First-principles data

We ran PET-OMat-S (machine-learned potential) on Ta2Nb2CN3 in P3m1 (+1.5% biaxial strain in the (0001) plane) and found that its mean atomic volume is 11 A^3/atom.

We ran GFN1-xTB (tight binding) on ordered Ge₀.₂Si₀.₈ in R3m, #160 (ε_biax = -0.75% in the (0001) plane) and found that its mean atomic volume is 22 A^3/atom.

When CdCoO3 in Pm-3m is calculated with PET-OMat-S (machine-learned potential), the mean atomic volume is 11 A^3/atom.

We ran PET-OMat-S (machine-learned potential) on Ag₅PS₄I₂ in Amm2, #38 and found that its mean atomic volume is 25 A^3/atom.

When GaAl₅As₆ in P3m1, #156 is calculated with GGA-PBEsol, the mean atomic volume is 23 A^3/atom.

We ran PET-OMat-S (machine-learned potential) on Y₃C₂Br in P3̄m1, #164 and found that its mean atomic volume is 20 A^3/atom.

We ran revTPSS on LaYAl₂O₆ in Imm2, #44 and found that its mean atomic volume is 11 A^3/atom.

When ZrTaC₂ in P4/mmm, #123 is calculated with PET-MAD-S 1.6 (machine-learned potential), the mean atomic volume is 12 A^3/atom.

In experiments on PtTe2 (P-3m1), the volume is 24.43 Å³/atom (diffraction). When PtTe2 in P-3m1 is calculated with r²SCAN+rVV10, the mean atomic volume is 25 A^3/atom.

We ran GGA-PBE on PtPdSn₈ in C222, #21 (-1% [100] uniaxial strain) and found that its mean atomic volume is 25 A^3/atom.

We ran GGA-PBE on BeLa₂Sb₂Se in P6̄m2, #187 and found that its mean atomic volume is 36 A^3/atom.

We ran GGA-PBEsol on Pb₂AsTaO₆ in Amm2, #38 (-1% [001] uniaxial strain) and found that its mean atomic volume is 14 A^3/atom.

When lanthanum lutetium oxide (LaLuO₃) in Pnma, #62 (+2% [001] uniaxial strain) is calculated with MACE-MPA-0+D3(BJ) (machine-learned potential), the mean atomic volume is 14 A^3/atom.

When AgCuPdAl in F4̄3m, #216 is calculated with WC, the mean atomic volume is 14 A^3/atom.

We ran MACE-MPA-0 (machine-learned potential) on ordered GaP₀.₅As₀.₅ in Pmn2₁, #31 (ε_biax = +1% in the (001) plane) and found that its mean atomic volume is 22 A^3/atom.

We ran PET-OMat-S (machine-learned potential) on HPTe₃ in R3̄, #148 and found that its mean atomic volume is 22 A^3/atom.

We ran GGA-PBEsol on ordered Zr₀.₅Ti₀.₅O₂ in I4̄m2, #119 (ε_biax = +0.8% in the (001) plane) and found that its mean atomic volume is 13 A^3/atom.

We ran PBE+D3(BJ) on MoReS₂Se₂ in P6̄m2, #187 and found that its mean atomic volume is 18 A^3/atom.

We ran r²SCAN+D3(BJ) on WMoS₃Se in P3m1, #156 and found that its mean atomic volume is 19 A^3/atom.

We ran SevenNet-l3i5 (machine-learned potential) on ZrWC2 in P-6m2 (-1.2% biaxial strain in the (0001) plane) and found that its mean atomic volume is 12 A^3/atom.

We ran GGA-PBEsol on Cd₃O₂Se in P3̄m1, #164 and found that its mean atomic volume is 16 A^3/atom.

When NbZr₂GeO₈ in P4̄m2, #115 is calculated with GGA-PBEsol, the mean atomic volume is 11 A^3/atom.

We ran MACE-MPA-0 (machine-learned potential) on CsKGe₂Cl₆ in P4/mmm, #123 (under 3 GPa) and found that its mean atomic volume is 27 A^3/atom.

We ran DFT-LDA on Sc₃LaN in Pm3̄m, #221 and found that its mean atomic volume is 19 A^3/atom.